Simulation summary

We ran GGA-PBEsol on Ru3CN2 [Amm2, no. 38] (remark: without LO-TO splitting) and found that its highest-frequency Γ mode without LO–TO splitting is 672 cm-1.
When CaMgZn2Ga intermetallic [I-4m2, no. 119] is calculated with r2SCAN+D4, the electronic density of states near the Fermi level (within about 0.2 eV) is 0.444 states/eV per atom.
We ran r²SCAN on Ta6GaSb [Pm-3] and found that its heat of formation is -0.13 eV/atom.
When MoSbAs [C2/m, no. 12] is calculated with HSE06, the electronic density of states near the Fermi level (within about 0.2 eV) is 0.277 states/eV per atom.
We ran mBEEF on the molybdenum tantalum niobium carbide MoTaNb2C2 [P3m1, no. 156] and found that its electronic density of states near the Fermi level (within about 0.2 eV) is 0.353 states/eV per atom.
We ran PET-OMAD-S (machine-learned potential) on V3Ta2NbC6 [P-3m1] and found that its volume per atom is 9.9 Å³ per atom.
When Pt3CuAl2 intermetallic [P4/mmm, no. 123] is calculated with r²SCAN, the heat of formation is -0.82 eV/atom.
We ran HSE06 on GaAlN2 [Pmc21] and found that its volume per atom is 10.9 Å³ per atom.
We ran HSE06 on Tl2SnPbS3 [Cm] and found that its volume per atom is 28.7 Å³ per atom.
We ran HSE06 on the nickel platinum hydride NiPtH6 [R-3, no. 148] and found that its heat of formation is 0.10 eV/atom.
In the lab, unstrained Pt (Fm-3m) shows a volume of 15.09 Å³/atom (diffraction). We ran PET-OMAD-S (machine-learned potential) on Pt [Fm-3m, no. 225] (biaxially strained by +1% in the (110) plane) and found that its volume per atom is 15.1 Å³ per atom.
We ran HSE06 on the hafnium platinum nickel germanide Hf2PtNiGe2 [R3m, no. 160] and found that its mass per unit volume is 11.70 g/cm^3, its mean nearest-neighbour distance is 2.546 Å, its cell parameter a is 4.234 Å, its unit cell dimension c is 20.74 Å and its mean first-shell distance at the Hf site is 2.747 Å.
We ran GFN1-xTB (tight binding) on ordered In0.5Ga0.25Al0.25P [P3m1, no. 156] (P = 2 GPa) and found that its lowest zone-center optical phonon frequency (negative if imaginary) is 37.73 cm-1.
We ran HSE12s on Fe3PbSn2 intermetallic [P6/mmm, no. 191] (remark: not the ground state; doubtful) and found that its lowest zone-center optical phonon frequency (negative if imaginary) is 42.79 cm-1.
We ran GGA-PBEsol on the cobalt zinc germanide Co2Zn2Ge [P-3m1, no. 164] (uniaxially strained by -2.4% along [11-20]) and found that its lowest zone-center optical phonon frequency (negative if imaginary) is 119.0 cm-1.
We ran TASK on the calcium cobalt oxide Ca2CoO3 [P-3m1, no. 164] (in the Ca2MnO3 lattice) and found that its highest spin magnetic moment among all atomic sites is 2.696 μB.